DFT results

DFT-PBEsol run on hcp Ga finished: cell volume per atom = 17.9 A^3/atom [experiment: Ga (Cmcm): volume = 18.63 Å³/atom (220 K, diffraction)]
Stillinger-Weber (force field) run on Hg2Zn4TeSSe4 [C2], shear strain of +3.6% between the [100] and [010] directions finished: strain energy per atom = 2.902 meV/atom, tangential stress = 1.039 GPa
GW (G₀W₀@PBEsol) run on K6OTe2 [P-3m1] finished: theoretical Eg^dir = 2.687 eV
rVV10 run on lutetium lead iodide Lu2PbI2 [R-3m] finished: cell volume per atom = 34.5 A^3/atom
DFT-r2SCAN run on strontium yttrium sulfide Sr2YS3 [P-3m1], same cell size and shape as Ca2YS3 finished: phonon-limited in-plane resistivity ρab at 300 K = 18.78 μΩ·cm, ρph(300 K) along c = 79.70 μΩ·cm, λep = 0.219, electron mean free path at 300 K = 11.49 nm
DFT-PBEsol run on CuAgAl2Se2Te2 [P1] (remark: without LO-TO splitting) finished: highest phonon wavenumber at q = 0 (without LO–TO splitting) = 347 cm^-1
PET-OMAD-S (machine-learned potential) run on RbCu3Se2 [P-3m1] finished: cell volume per atom = 26.5 A^3/atom
DFT-PBEsol run on Bi3SbGe2O10 [P1] (remark: doubtful: two programs disagree under PBEsol) finished: hole conductivity effective mass (directional harmonic mean) = 2.462 m0
DFT-r2SCAN run on Ti3NbNi2 intermetallic [Fmm2] finished: cell volume per atom = 14.8 A^3/atom
DFT-HSE06 run on strontium oxide SrO4 [C2/c] finished: elastic Debye temperature θD = 324.5 K
HSE12 run on Hf2RuPd intermetallic [Fm-3m] finished: N(E) within ~0.2 eV of EF = 0.508 states/eV per atom, avg. Fermi velocity vF = 6.020 10⁵ m/s
DD-RSH-CAM run on Cs4AuCuAs2 [C2/m] finished: theoretical Eg^dir = 2.126 eV
PET-OMAD-S (machine-learned potential) run on cobalt tin silicide Co2Sn3Si [Pn-3m] finished: compression modulus = 116 GPa
r²SCAN+rVV10 run on tin bismuth sulfide SnBi4S7 [P-3m1] finished: cell volume per atom = 25.8 A^3/atom
AM05 run on ZrVAg [P4/nmm], at 2.5 GPa finished: cell volume per atom = 16.9 A^3/atom
AM05 run on Al3Co2 intermetallic [P-3m1] finished: formation energy per atom = -0.42 eV atom⁻¹
DFT-PBEsol run on Nb4AuSiC2 [P-6m2] finished: formation energy per atom = -0.55 eV atom⁻¹
DFT-PBEsol run on strontium calcium oxide Sr3CaO8 [P2] finished: formation energy per atom = -2.00 eV atom⁻¹
DFT-r2SCAN run on LaZr3 intermetallic [Cmmm] finished: N(E) within ~0.2 eV of EF = 1.344 states/eV per atom, avg. Fermi velocity vF = 3.732 10⁵ m/s, orientationally averaged unscreened plasma frequency = 5.033 eV, directionally averaged resistivity–mean free path product = 8.708 10⁻¹⁶ Ω m²
TASK run on GaAlB2P4 [Amm2] (remark: doubtful) finished: electron effective mass = 0.33 m0
DFT-PBEsol run on scandium rhodium copper silicide ScRhCuSi2 [I-4m2] (remark: without LO-TO splitting) finished: highest phonon wavenumber at q = 0 (without LO–TO splitting) = 495 cm^-1
SCAN+rVV10 run on chalcopyrite CuAlSe2 [I-42d] finished: theoretical Eg^dir = 1.415 eV [experiment: band gap = 2.71 eV (chalcopyrite)]
DFT-PBEsol run on Al3PAs2 [P3m1], +0.8% biaxial strain in the (0001) plane finished: cell volume per atom = 22.3 A^3/atom
DFT-r2SCAN run on lanthanum indium germanide La2InGe [P4/mmm] finished: formation energy per atom = -0.73 eV atom⁻¹